DFT results

Compound  Space group  System  Functional  Cell volume per atom [Å³/atom]  expt.
cobalt (Co)  Fm-3m  under biaxial strain of +1.2% in the (001) plane  r2SCAN  10.9  unstrained Co (Fm-3m): volume 11.17 Å³/atom (diffraction)
Fe3 Ni8 Pt1  Pmmm  under biaxial strain of -3% in the (100) plane  PBEsol  10.8  -
Al3 As2 In1 P2  Pmm2  -  GFN1-xTB (tight binding)  22.7  -
Sc2CuGeN4  P-6m2  -  PET-OMAD-S (machine-learned potential)  12.0  -
Ag6SnSb  Pmm2  -  PBEsol  18.4  -
Ca1 O8 Pt3 Sr1  R3m  uniaxial strain ∥ [11-20]: -1.6%  PET-OMAD-S (machine-learned potential)  13.5  -
B1 In3 P4  R3m  -  PET-OMAD-S (machine-learned potential)  21.8  -
InGa2P3  P3m1  +1.5% biaxial strain in the (0001) plane  PET-OMAD-S (machine-learned potential)  22.3  -
Y3TlZnP4  P-43m  -0.8% biaxial strain in the (001) plane  PBE  30.1  -
ordered InTe0.5S0.5  Fmmm  uniaxial strain ∥ [001]: +1.6%  r2SCAN  30.4  -
cesium silver antimony iodide (Cs2AgSbI6)  P4/mmm  -  PBE  45.6  -
Br2 Cs1 I1 Pb1  Pmmm  -  PBE  46.2  -
C6 Co9 Ni12 V2  Fm-3m  -  PBE  9.4  -
LiVO2  I41/amd  +1.2% uniaxial strain along [110]  PBE  8.9  -
HfPtSe4  C2/m  -1% biaxial strain in the (100) plane  rev-vdW-DF2  23.2  -
Al4 Ba1  I4/mmm  -  PBEsol  23.0  -
Ba1 Ca1 O6 Zr2  Cmcm  -  PBE  14.2  -
Ge3 N8 Si1 Sn4  P1  -  PBE  16.8  -
Ge1 Si2  Cm  -  PBE  21.5  -
Cu2 Ni1  I4/mmm  -  PET-MAD-S 1.6 (machine-learned potential)  11.0  -
BST50 (BaSrTi2O6)  P4/mmm  uniaxial strain ∥ [001]: +0.5%  rigid-ion Morse (force field)  12.5  -
Se2 Ta1 Te2 W1  P-6m2  uniaxial strain ∥ [1-100]: -2%  optB88-vdW  24.7  -
Ga7AlP3As5  Pm  -1% biaxial strain in the (001) plane  PBEsol  21.4  -
Mn2FeCo  P4/mmm  +2% uniaxial strain along [001]  revPBE  11.8  -
rutile-type silicon dioxide  -  -  r2SCAN  7.8  volume 7.77 Å³/atom (diffraction)
NbSe2  R3m  at 8 GPa  GFN1-xTB (tight binding)  15.9  NbSe2 (R3m) at ambient pressure: volume 21.62 Å³/atom (diffraction)
ordered Mg0.5Cd0.5Se  P3m1  -  PET-OMat-S (machine-learned potential)  28.4  -
Ga3AlN4  P3m1  +1% biaxial strain in the (0001) plane  GFN1-xTB (tight binding)  13.0  -
Ge1 Pd2  P63/mmc  under an applied pressure of 4.5 GPa  PBEsol  14.3  -
Hf1 N1 Ti1  Cmmm  -  PBEsol  13.5  -
Mo1 N4 Ti4 V3  Pmm2  -  PBEsol  11.7  -
Mo1 N2 Zr1  P-3m1  uniaxial strain ∥ [0001]: -1%  PET-OMat-S (machine-learned potential)  11.2  -